DFT results

orthorhombic Li2AgAs (space group Cmcm) by GGA-PBE (remark: without LO-TO splitting) => top optical phonon 374 cm-1
HfZrTi2O8 (space group Cm), -2% uniaxial strain along [010] by GGA-PBEsol (remark: without LO-TO splitting) => top optical phonon 852 cm-1
hexagonal YPbSbI2 (space group P-6m2) by rVV10 (remark: without LO-TO splitting) => top optical phonon 227 cm-1
rhombohedral Zn2WGeO6 (space group R3) by PET-OMAD-S (machine-learned potential) (remark: without LO-TO splitting) => top optical phonon 846 cm-1
rhombohedral Sb2Te3 (space group R-3m), -1.5% biaxial strain parallel to (0001) by PBE+D3(BJ) (remark: without LO-TO splitting) => top optical phonon 171 cm-1; vs observed: unstrained Sb2Te3 (rhombohedral, R-3m): highest zone-centre phonon 165 cm⁻¹ (Raman spectroscopy)
GeSi3 (space group P2/m), -2.4% biaxial strain in the (100) plane, other dimensions held by SevenNet-0 (machine-learned potential) (remark: without LO-TO splitting) => top optical phonon 415 cm-1; vs observed: Si0.75Ge0.25 (diamond-type random alloy, Fd-3m): highest zone-centre phonon 502 cm⁻¹ (film, 300 K, Raman scattering)
Ba2TaSnO6 (space group P4/mmm) by SevenNet-0 (machine-learned potential) (remark: without LO-TO splitting) => top optical phonon 505 cm-1
Ag2FBr (space group Amm2) by PET-MAD-S 1.6 (machine-learned potential) (remark: without LO-TO splitting) => top optical phonon 181 cm-1
tetragonal SrPbHf2O6 (space group P4/mmm) by SevenNet-0+D3(BJ) (machine-learned potential) (remark: without LO-TO splitting) => top optical phonon 779 cm-1
ZrSi5N8 (space group Pm) by GFN1-xTB (tight binding) (remark: without LO-TO splitting) => top optical phonon 948 cm-1
monoclinic CdZn3Se2Te2 (space group Pm) by PET-OMAD-S (machine-learned potential) (remark: without LO-TO splitting) => top optical phonon 211 cm-1
half-Heusler LuNiBi, keeping the MgNiBi lattice by SevenNet-l3i5 (machine-learned potential) (remark: without LO-TO splitting) => top optical phonon 192 cm-1
monoclinic Sn3N2P2 (space group Pm) by MACE-MPA-0 (machine-learned potential) (remark: without LO-TO splitting) => top optical phonon 666 cm-1
B1 SiC, +3% biaxial strain parallel to (001) by PET-MAD-S 1.6 (machine-learned potential) (remark: without LO-TO splitting) => top optical phonon 535 cm-1; vs observed: unstrained SiC (3-layer polytype, F-43m): highest zone-centre phonon 795 cm⁻¹ (Raman)
hexagonal NiMoP2 (space group P63/mmc) by r²SCAN (remark: without LO-TO splitting) => top optical phonon 394 cm-1
tetragonal ordered CoGa0.5Al0.5 (space group P4/mmm), +1% [110] uniaxial strain by PET-OMat-S (machine-learned potential) (remark: without LO-TO splitting) => top optical phonon 348 cm-1